Calculated properties

DFT (PBE) gives an atomically thin sheet of molybdenum(IV) telluride (MoTe2) (uniaxial strain of +2.4% parallel to the shortest primitive vector) an ionization potential of 4.84 eV.
revPBE gives rhombohedral Zn2HfSiO6 (R3) a theoretical band gap of 3.58 eV.
GW (G0W0 from LDA) gives orthorhombic AuBiF4 (Cmmm) a theoretical band gap of 2.48 eV.
HSE06@PBE predicts that monoclinic GeSi3O8 (C2/m) (biaxially strained by -1% in the (100) plane) has a theoretical smallest direct gap of 6.133 eV.
DFT (PBEsol) gives HgLiTe (Pnma) a volume of 23.3 Å³ per atom.
revPBE gives BaPbZr2O6 (P4/mmm) (-1.5% uniaxial strain along [110]) (remark: doubtful) a hole mass (harmonic mean over directions) of 1.633 m_e.
rSCAN predicts that cubic Na2TaNbO6 (Fm-3m) (under 12 GPa) has a volume of 11.8 Å³ per atom.
GW (G0W0 from PBEsol) gives rock salt strontium sulphide (+2% [001] uniaxial strain) a theoretical smallest direct gap of 4.480 eV. Measurements on unstrained SrS (NaCl type, Fm-3m) find a smallest direct gap of 4.83 eV (single crystal, 2 K, direct gap at X point).
BLYP gives rhombohedral WAlCrN3 (R32) a theoretical smallest direct gap of 0.438 eV.
PET-OMat-S (machine-learned potential) gives orthorhombic CaMgCo2Al8 (Cmmm) (biaxially strained by +2% in the (001) plane) a volume of 17.9 Å³ per atom.
DFT (PBEsol) gives orthorhombic Mg10AlAs (Amm2) (+2.4% [010] uniaxial strain) a volume of 21.4 Å³ per atom.
DFT-LDA predicts that PdPtNi2O4 (C2/m) (-2.4% biaxial strain in the (100) plane) has a density of states within about 0.2 eV of the Fermi level of 0.661 states/eV per atom, an energy relative to the unstrained cell of 14.46 meV/atom and a mean in-plane stress, positive in tension of -9.554 GPa.
DFT-LDA gives tetragonal Al2NP (P-4m2) a density of states within about 0.2 eV of the Fermi level of 0.102 states/eV per atom, a shear modulus (Hill average) of 60.95 GPa, a Young's modulus (Hill average) of 158.1 GPa, an elastic constant C11 of 203.5 GPa, an elastic constant C12 of 83.09 GPa and an elastic constant C13 of 106.8 GPa.
GW (G0W0 from PBE) predicts that Ge3Si (C2/m) has a theoretical smallest direct gap of 1.049 eV.
DFT (PBEsol) gives L10 titanium monoaluminide a bulk modulus of 120 GPa. In the lab, TiAl (γ, P4/mmm) shows a bulk modulus of 111 GPa.
r²SCANh predicts that Lu2O3 (P-3m1) (on the lattice of La2O3) has a theoretical band gap of 4.10 eV. Experiment gives unstrained Lu2O3 (Ia-3) a band gap of 5.5 eV (optical edge).